Lattice constant c, by material and method

### WRh3 (P63/mmc)
| source | value | notes |
|---|---|---|
| DFT (PBE) | 4.375 Å | calculated |
| r2SCAN meta-GGA | 4.342 Å | calculated |
| DFT (PBEsol) | 4.329 Å | calculated |
| measured | 4.35 Å | MgCd3 type, ordered by annealing at 1200 C, X-ray diffraction |

### SrPdSi3 (I4mm)
| source | value | notes |
|---|---|---|
| r2SCAN meta-GGA | 10 Å | calculated |
| DFT (PBEsol) | 9.901 Å | calculated |
| measured | 10.029 Å | X-ray powder diffraction |

### Hf5Ge3 (P63/mcm)
| source | value | notes |
|---|---|---|
| DFT (PBE) | 5.569 Å | calculated |
| DFT (PBEsol) | 5.501 Å | calculated |
| r2SCAN meta-GGA | 5.525 Å | calculated |
| measured | 5.53 Å | hexagonal |

### AgFeS2 (I-42d)
| source | value | notes |
|---|---|---|
| r2SCAN meta-GGA | 10.39 Å | calculated |
| measured | 10.3 Å | chalcopyrite, 298 K |

### Hf4Ni4Si7 (I4/mmm)
| source | value | notes |
|---|---|---|
| DFT (PBE) | 5.105 Å | calculated |
| measured | 5.09 Å | Co4Zr4Ge7 type |

### ZrP2O6H2 (P-3m1)
| source | value | notes |
|---|---|---|
| PBE+D3(BJ) | 5.353 Å | calculated |
| r2SCAN+D3(BJ) | 5.254 Å | calculated |
| measured | 5.579 Å | diffraction |

### ZrBr (R-3m)
| source | value | notes |
|---|---|---|
| PBE+D3(BJ) | 27.99 Å | calculated |
| measured | 28.068 Å | powder, X-ray diffraction |
| measured | 28.071 Å | X-ray powder diffraction |
| measured | 28.06 Å | ZrCl type, varies with stoichiometry |

### Ge2As2Te5 (P-3m1)
| source | value | notes |
|---|---|---|
| rVV10 | 16.92 Å | calculated |
| r2SCAN+rVV10 | 16.87 Å | calculated |
| rev-vdW-DF2 | 16.68 Å | calculated |
| measured | 17.01 Å | trigonal |

### Ta2CrB2 (P4/mbm)
| source | value | notes |
|---|---|---|
| r2SCAN meta-GGA | 3.222 Å | calculated |
| DFT (PBE) | 3.243 Å | calculated |
| measured | 3.231 Å | powder, experimental cell quoted from ICSD 613557 |

### 1T-PdTe2
| source | value | notes |
|---|---|---|
| HSE06 hybrid DFT | 5.114 Å | calculated |
| DFT-LDA | 5.037 Å | calculated |
| r2SCAN meta-GGA | 5.239 Å | calculated |
| measured | 5.11 Å | hexagonal |

### moissanite-6H (SiC)
| source | value | notes |
|---|---|---|
| r2SCAN meta-GGA | 15.1 Å | calculated |
| DFT (PBE) | 15.19 Å | calculated |
| HSE06 hybrid DFT | 15.07 Å | calculated |
| measured | 15.08 Å | α, hexagonal |

### ThCr2Si2-type BaPd2As2 (I4/mmm)
| source | value | notes |
|---|---|---|
| DFT (PBE) | 10.64 Å | calculated |
| HSE06 hybrid DFT | 10.3 Å | calculated |
| PBE0 | 10.34 Å | calculated |
| measured | 10.315 Å | high-temperature form, ThCr2Si2 type |
| measured | 10.322 Å | ThCr2Si2-type tetragonal, single crystal, 300 K, powder X-ray diffraction |

### La5Sb3 (P63/mcm)
| source | value | notes |
|---|---|---|
| DFT (PBEsol) | 6.537 Å | calculated |
| r2SCAN meta-GGA | 6.685 Å | calculated |
| DFT (PBE) | 6.673 Å | calculated |
| measured | 6.62 Å | D8_8 |

### Zr5NiSb3 (P63/mcm)
| source | value | notes |
|---|---|---|
| DFT (PBE) | 5.815 Å | calculated |
| r2SCAN meta-GGA | 5.784 Å | calculated |
| measured | 5.773 Å | Hf5Sn3Cu type |

### BaPtAs (P-6m2)
| source | value | notes |
|---|---|---|
| r2SCAN meta-GGA | 4.804 Å | calculated |
| measured | 4.761 Å | single crystal, 100 K, single-crystal X-ray diffraction |

### CdPSe3 (R-3)
| source | value | notes |
|---|---|---|
| r2SCAN+D3(BJ) | 20.13 Å | calculated |
| rev-vdW-DF2 | 20.07 Å | calculated |
| measured | 20.079 Å | rhombohedral |
| measured | 20.064 Å | rhombohedral |